Computed values

## intermetallic WAg [Cmmm], pressurized to 7.5 GPa
r²SCAN results
calculated band gap E_g: 0.00 eV

## indium lithium oxide (InLi3O2) [R-3m]
PBEsol results
calculated band gap E_g: 0.82 eV

## hafnium titanium silicide (HfTi3Si4) [Pm], -0.75% (001) biaxial strain
PBE results
calculated band gap E_g: 0.00 eV

## Hf2CN [Pmmn]
optB88-vdW results
calculated band gap E_g: 0.00 eV

## VPtS4 [P2/m]
HSE06 results
calculated band gap E_g: 0.00 eV

## MoS2, sheet, +3% uniaxial strain along a shortest lattice vector
HSE06 results
calculated band gap E_g: 1.89 eV

## O3-NaRhO2 [R-3m], +1.5% biaxial strain in the (0001) plane
r²SCAN results
calculated band gap E_g: 1.55 eV
observed: unstrained NaRhO2 (R-3m): band gap 1.8 eV (298 K, UV-vis diffuse reflectance)

## indium aluminum antimonide (InAlSb2) [Pmn21], -0.75% (100) biaxial strain
WC results
calculated band gap E_g: 0.46 eV

## orthorhombic germanium monosulfide, -1.5% (100) biaxial strain
HSE06@PBE results
calculated band gap E_g: 1.26 eV
observed: unstrained GeS (orthorhombic, Pnma): band gap 1.8 eV

## tungsten molybdenum nitride (W4MoN5) [P-6m2], under uniaxial strain of +1% in the [0001] direction, other dimensions fixed
SCAN results
calculated band gap E_g: 0.00 eV

## In3Ga3PSb5 [Cm]
LAK results
calculated band gap E_g: 0.20 eV

## HfZrSe4 [P-3m1], +0.75% biaxial strain in the (0001) plane
revPBE results
calculated band gap E_g: 0.18 eV

## HfZrSe2Te2 [P2/m]
vdW-DF-cx results
calculated band gap E_g: 0.00 eV

## AgNbO3 [R-3]
HSE06@PBE results
calculated band gap E_g: 4.10 eV
observed: AgNbO3 (phase not stated): band gap 2.9 eV

## 4H-gold, uniaxial [0001] strain of +1.5%
PW91 results
calculated band gap E_g: 0.00 eV
observed: unstrained Au (Fm-3m): band gap 0 eV (a metal, no gap)

## tetragonal zirconia, uniaxial [100] strain of -1.6%
LDA results
calculated band gap E_g: 3.96 eV
observed: unstrained ZrO2 (tetragonal, P42/nmc): band gap 5.8 eV